Computed values

Task: estimate the r2SCAN result for K6NaCaSc(CN2)6 in R3m, #160.
Answer: volume 15.4 Å³/atom

Q: What does PBEsol give for Ti3BeC3 in P63/mmc?
A: The volume is 10.4 Å³/atom.

Task: estimate the r2SCAN result for AgThNTe in P4/nmm.
Answer: volume 22.2 Å³/atom

Task: estimate the r²SCAN+D4 result for epsilon-molybdenum trioxide.
Answer: volume 12.6 Å³/atom
In the lab, MoO3 (Pnma) shows a volume of 12.69 Å³/atom (diffraction).

Q: What does r2SCAN give for Zr2CI2 in P-3m1?
A: The volume is 23.8 Å³/atom.

Q: What does r²SCAN+rVV10 give for Cu2Ga4Te7 in C2, #5?
A: The volume is 28.5 Å³/atom.

Q: What does r²SCAN+rVV10 give for TlSbO3 in P6_322, #182?
A: The volume is 17.2 Å³/atom.
In the lab, it shows a volume of 17.40 Å³/atom (diffraction).

Q: What does r2SCAN give for C54 TiGe2 in Fddd?
A: The volume is 15.8 Å³/atom.
Experimentally, TiGe2 (Fddd) has a volume of 15.97 Å³/atom (diffraction).

Q: What does r2SCAN give for YbHfCo4 in F-43m?
A: The volume is 14.1 Å³/atom.

Task: estimate the r2SCAN result for YAu2Sn in Fm-3m, #225.
Answer: volume 21.4 Å³/atom

Task: estimate the r2SCAN result for CuPb2 in P4_2/mnm, #136.
Answer: volume 26.7 Å³/atom

Q: What does r2SCAN give for Zn4CoS5 in I-4, #82?
A: The volume is 19.4 Å³/atom.

Task: estimate the r²SCAN+U result for Ba2Mn2TiSi2O9(PO4) in P-1, #2.
Answer: volume 13.3 Å³/atom

Task: estimate the r2SCAN result for BiSc7Se12 in C2/m, #12.
Answer: volume 25.4 Å³/atom

Task: estimate the r2SCAN result for TiSn2O6 in P4_2/mnm, #136.
Answer: volume 11.6 Å³/atom

Q: What does r2SCAN give for K3BaSi8 in P6/mmm?
A: The volume is 24.9 Å³/atom.

Q: What does r²SCAN+U give for Lu4HfTi3O14 in Cc, #9?
A: The volume is 11.9 Å³/atom.

Task: estimate the r2SCAN result for Pt5BeSi2 in P4/nmm, #129.
Answer: volume 14.4 Å³/atom

Task: estimate the r2SCAN result for Li3Y2GaN4 in P-3m1, #164.
Answer: volume 11.4 Å³/atom

Task: estimate the HSE06 result for SrIrO3 in Cmcm, #63.
Answer: volume 12.2 Å³/atom

Q: What does r2SCAN give for Ni2IrSn4 in R-3m, #166?
A: The volume is 19.0 Å³/atom.

Task: estimate the r2SCAN result for Heusler YPd2Sb.
Answer: volume 19.4 Å³/atom

Task: estimate the r2SCAN result for MgInAlO4 in P2/m, #10.
Answer: volume 11.1 Å³/atom

Task: estimate the r²SCAN+U result for Mg2CrTi2O8 in P2_1/c, #14.
Answer: volume 10.1 Å³/atom

Task: estimate the r²SCAN+rVV10 result for LiGa6Si in Cmce, #64.
Answer: volume 20.2 Å³/atom

Q: What does r2SCAN give for Cu3TeSe2 in Imm2, #44?
A: The volume is 20.9 Å³/atom.

Q: What does r²SCAN+rVV10 give for SiSF8 in P1, #1?
A: The volume is 13.5 Å³/atom.

Task: estimate the r²SCAN+rVV10 result for Sr4Dy4AgCu2AuTe6Se6 in Pm.
Answer: volume 27.2 Å³/atom

Task: estimate the r2SCAN result for D022 TaNi3.
Answer: volume 12.0 Å³/atom
As measured, it has a volume of 12.26 Å³/atom (diffraction).

Q: What does r²SCAN+rVV10 give for Cu2SeS in P-4m2, #115?
A: The volume is 18.4 Å³/atom.

Q: What does r2SCAN give for HfNbONS2 in P21?
A: The volume is 14.8 Å³/atom.

Q: What does r²SCAN+rVV10 give for BiPtSbO6 in P312?
A: The volume is 13.2 Å³/atom.